Simulation summary

crystal, symmetry, case, functional, remark, result, experimental value
Bi5SbSe3Te6, No. 8, "two-dimensional crystal, number of layers: 1", HSE06+D3(BJ), doubtful, ionization energy 5.8 eV, -
Ca2AuGe2, No. 12, "(010) facet, 8.9 Å thick", PBEsol, -, work function 3.5 eV, -
MoRu5Co, No. 156, -, WC, doubtful: it includes the strain energy of another functional's geometry, energy of formation 0.1 eV/atom, -
InTaOBr4, No. 5, "two-dimensional crystal, 4 ML", HSE06, -, computed smallest direct gap 1.957 eV; hole mass (harmonic mean over directions) 0.410 m_e, -
LiO2, No. 205, -, r2SCAN+D4, -, volume 9 Å³/atom, LiO2 (Fm-3m): volume = 8.59 Å³/atom (diffraction)
shandite-type Co3Sn2Se2, -, "neutral vacant Co site, 28-atom simulation cell", PBEsol+DMFT, -, largest lasting moment of a d shell in the paramagnet 0.500 μB; largest instantaneous moment of a d shell 1.469 μB, -
Ir4Al2InSn3, No. 6, -, r2SCAN, -, volume 18 Å³/atom, -
IrAl3, No. 194, "(0001) facet, 3.9 Å thick", HSE06, doubtful: it includes the strain energy of another functional's geometry, surface energy 1.8 J/m2, -
PuSb, No. 225, "(001) facet, 15.3 Å thick", mTASK, -, net moment 2.5 μB/atom, -
Ga2S5, C2/m, -, r2SCAN+D3(BJ), -, shear modulus (Hill average) 17.96 GPa; Young's modulus (Hill average) 43.47 GPa, -
Ta3PbS6, P63/mcm, "Nb substituting for Ta (site 1 of 2), 1 in 12", HSE06, doubtful: it includes the strain energy of another functional's geometry, substitution energy -0.1 eV, -
YPd2Si2, I4/mmm, -, PBEsol, -, volume 17 Å³/atom, -
W3Si4, I4/mmm, -, HSE06, doubtful: it includes the strain energy of another functional's geometry, energy of formation -0.3 eV/atom, -
Ti5WRu4, P4/mmm, "neutral Ti vacancy (site 1 of 3), 40-atom cell, from the pure elements", PET-OMAD-S (machine-learned potential), -, defect formation energy 3.8 eV, -
Ti3Ni4As4, I-42m, "P substituting for As (site 2 of 2), 1 in 12", r2SCAN+rVV10, doubtful: it includes the strain energy of another functional's geometry, substitution energy -0.3 eV, -
Bi3AsS3, No. 11, "(010) facet, 8.2 Å thick", HISS, doubtful: it includes the strain energy of another functional's geometry, surface energy 0.2 J/m2, -
Fr2NaAlCl6, No. 225, "(110) facet, 7.3 Å thick", HSE06, -, computed smallest direct gap 5.141 eV, -
ordered Cd0.2Zn0.8Se0.8Te0.2, No. 44, "(010) facet, 8.2 Å thick", LDA, -, electron affinity 4.1 eV, -
HfTaNb, No. 156, -, r2SCAN, -, lattice constant a 4.737 Å; lattice constant c 2.972 Å, -
LaZrSi, P4/nmm, "(100) surface, 4.3 Å film", r2SCAN, -, density of states within about 0.2 eV of the Fermi level 1.576 states/eV per atom, -
In2AlPAs2, No. 119, "(100) facet, 8.3 Å thick", TPSS, -, electron affinity 3.9 eV, -
Sb3As5Te6, Pm, -, SCAN+rVV10, doubtful: it relaxed to a cell whose proportions differ from the given one's by over 8%, energy of formation 0.0 eV/atom, -
ZnGa2O4, No. 74, "substitutional Al on the Zn site, 1 of 4 replaced", LDA, doubtful: it includes the strain energy of another functional's geometry, substitution energy -2.7 eV, -
Al2B3P4As, No. 160, -, PBEsol, -, volume 15 Å³/atom, -